Computed values

1. Ba3 Bi2 O9 Te1 (#165): hybrid DFT (HSE06) theoretical least direct gap 3.28 eV, theoretical band gap with spin-orbit coupling 2.23 eV
2. Cd3 Cu2 P10 (#160): hybrid DFT (HSE06) theoretical least direct gap 1.71 eV, theoretical band gap with spin-orbit coupling 1.52 eV
3. Ge1 Te4 Zn2 (#121): hybrid DFT (HSE06) theoretical least direct gap 1.60 eV, theoretical band gap with spin-orbit coupling 0.85 eV
4. double perovskite Ba2ScNbO6: hybrid DFT (HSE06) theoretical least direct gap 4.23 eV
5. DyCrSe3 (Pnma): hybrid DFT (HSE06) (remark: 4f levels left out) theoretical least direct gap 0.61 eV
6. rhombohedral CuFeO2: r2SCAN+U theoretical least direct gap 1.04 eV
7. AgReO4 (I41/a): hybrid DFT (HSE06) theoretical least direct gap 4.26 eV, density 6.64 g/cm³, energy above competing phases -146 meV/atom; vs observed: density = 7.05 g/cm³ (298 K)
8. Cd1 K2 O2 (#60): hybrid DFT (HSE06) theoretical least direct gap 2.84 eV, theoretical band gap with spin-orbit coupling 2.78 eV
9. Be1 Hg3 Se4 (#121): r2SCAN+rVV10 theoretical least direct gap 0.28 eV
10. Mg1 O4 Te1 (#13): hybrid DFT (HSE06) theoretical least direct gap 3.73 eV
11. Ag1 Ho1 S2 (#156): hybrid DFT (HSE06) (remark: 4f levels left out) theoretical least direct gap 3.25 eV
12. CdI2-type HfSe2: rev-vdW-DF2 theoretical least direct gap 1.37 eV; vs observed: smallest direct gap = 2.02 eV (1T, reflectivity)
13. alpha-Cu2As2O7: DFT (r2SCAN) theoretical least direct gap 1.41 eV
14. Au1 Bi2 O4 Pr1 (#123): hybrid DFT (HSE06) (remark: 4f levels left out) theoretical least direct gap 1.18 eV, theoretical band gap with spin-orbit coupling 1.06 eV
15. Cd2 Te3 Zn1 (#9): hybrid DFT (HSE06) theoretical least direct gap 1.70 eV, theoretical band gap with spin-orbit coupling 1.40 eV
16. CaSnSiO5 (C2/c): hybrid DFT (HSE06) theoretical least direct gap 5.51 eV
17. La3YTi4O14 (R-3m): hybrid DFT (HSE06) theoretical least direct gap 4.48 eV
18. CdSiP2 (I-42d): hybrid DFT (HSE06) theoretical least direct gap 2.01 eV, theoretical band gap with spin-orbit coupling 2.01 eV; vs observed: smallest direct gap = 2.65 eV (chalcopyrite, 293 K, thermoreflectance), band gap = 2.2 eV
19. spinel MgSc2S4: hybrid DFT (HSE06) theoretical least direct gap 2.61 eV; vs observed: band gap = 3.0 eV (powder, 300 K, optical)
20. Ag1 Cu1 In2 S2 Te2 (#5): hybrid DFT (HSE06) theoretical least direct gap 0.92 eV, theoretical band gap with spin-orbit coupling 0.79 eV
21. Rb3SmF6 (P21/c): hybrid DFT (HSE06) (remark: 4f levels left out) theoretical least direct gap 8.43 eV
22. GdTiO3 (Pnma): hybrid DFT (HSE06) theoretical least direct gap 2.06 eV, density 7.13 g/cm³, energy above competing phases -22 meV/atom
23. Al1 B2 O6 Sc1 (#148): hybrid DFT (HSE06) theoretical least direct gap 6.80 eV
24. BiV3O9 (C2221): hybrid DFT (HSE06) theoretical least direct gap 4.06 eV, theoretical band gap with spin-orbit coupling 3.81 eV